First-principles data

When C7H7BrN2O [#2] is calculated with HSE06+D3(BJ), the computed smallest valence-to-conduction band gap at the same k-point is 3.523 eV.
We ran rev-vdW-DF2 on AuO2F [#20] and found that its computed smallest valence-to-conduction band gap at the same k-point is 1.149 eV.
When SiGe [#187] (-1.5% (10-10) biaxial strain) is calculated with r²SCAN, the computed smallest valence-to-conduction band gap at the same k-point is 0.836 eV.
When HgMoO4 [#88] is calculated with HISS, the computed smallest valence-to-conduction band gap at the same k-point is 3.741 eV.
When IrPt2AgO6 [#146] is calculated with r²SCAN (remark: doubtful: the gap is so narrow that the bands may be crossed or inverted), the computed smallest valence-to-conduction band gap at the same k-point is 0.224 eV.
When Sr2Cu2BiSb [#115] is calculated with HSE06, the computed smallest valence-to-conduction band gap at the same k-point is 0.322 eV, the arithmetic mean of the Voigt and Reuss shear moduli is 14.20 GPa, the Young's modulus (Voigt–Reuss–Hill average) is 38.60 GPa, the C11 is 66.78 GPa, the C12 is 50.59 GPa and the C13 is 19.87 GPa.
When NaScTe2 [#194] is calculated with GW (G₀W₀@HSE06), the computed smallest valence-to-conduction band gap at the same k-point is 2.610 eV.
We ran r²SCAN on BeMg3S4 [#215] and found that its computed smallest valence-to-conduction band gap at the same k-point is 4.172 eV.
When Bi4As2Se3 [#164] (uniaxially strained by +0.75% along [1-100]) is calculated with HSE06+D3, the computed smallest valence-to-conduction band gap at the same k-point is 0.730 eV, the strain energy per atom is 0.389 meV/atom and the uniaxial stress (tension positive) is 0.603 GPa.
When MgHg3S2Se2 [#42] (cell parameters taken from MgCd3S2Se2) is calculated with TASK, the computed smallest valence-to-conduction band gap at the same k-point is 1.301 eV.
We ran HSE06 on SrAu2GeO4 [#23] and found that its computed smallest valence-to-conduction band gap at the same k-point is 2.225 eV.
When CuO2F [#20] (cell parameters taken from AuO2F) is calculated with PBEsol+D3, the computed smallest valence-to-conduction band gap at the same k-point is 0.624 eV.
We ran TASK on C2H8N4O3 [#14] and found that its computed smallest valence-to-conduction band gap at the same k-point is 6.796 eV.
When C2H6Hg2O6S2 [#15] (at p = 6 GPa) is calculated with TASK, the computed smallest valence-to-conduction band gap at the same k-point is 3.983 eV.
As measured, MgSiO3 (enstatite, Pbca) has a band gap of 8.8 eV (300 K, normal-incidence specular reflectance). We ran HSE06 on MgSiO3 [P21/c] and found that its computed smallest valence-to-conduction band gap at the same k-point is 6.747 eV.
When unstrained MgTiO3 (geikielite, R-3) is measured, the band gap is 3.7 eV. When ilmenite MgTiO3 (uniaxially strained by -3% along [0001]) is calculated with HSE06, the computed smallest valence-to-conduction band gap at the same k-point is 5.385 eV, the strain energy per atom is 7.773 meV/atom and the uniaxial stress (tension positive) is -7.725 GPa.
When TlCuCdS2 [#13] is calculated with HSE06, the computed smallest valence-to-conduction band gap at the same k-point is 2.551 eV.
We ran HSE06 on MgLiCuSiSTe3 [#1] and found that its computed smallest valence-to-conduction band gap at the same k-point is 2.070 eV and its median photon energy of the optical transitions is 5.779 eV.
When BaSn7P10 [#1] is calculated with PBEsol, the computed smallest valence-to-conduction band gap at the same k-point is 0.772 eV.
When ScB2N3 [P63/m] is calculated with HSE06, the computed smallest valence-to-conduction band gap at the same k-point is 3.183 eV and the hole conductivity effective mass (directional harmonic mean) is 1.020 mₑ.
Experiment gives unstrained V2O5 (Pmmn) a smallest direct gap of 2.3 eV (powder, diffuse reflectance). We ran rev-vdW-DF2 on beta-V2O5 [P21/m] (+3% uniaxial strain along [010], other dimensions held) and found that its computed smallest valence-to-conduction band gap at the same k-point is 1.604 eV.
We ran DD-RSH-CAM on C16H10ZnN4O2 [P-1] (at 1 GPa) and found that its computed smallest valence-to-conduction band gap at the same k-point is 4.532 eV.
When NaTaO2 [#194] is calculated with PBEsol, the computed smallest valence-to-conduction band gap at the same k-point is 1.348 eV.
We ran SOGGA on orthorhombic SiS2 [#72] ([001] axis strained by +2%, remaining dimensions unchanged) and found that its computed smallest valence-to-conduction band gap at the same k-point is 3.309 eV.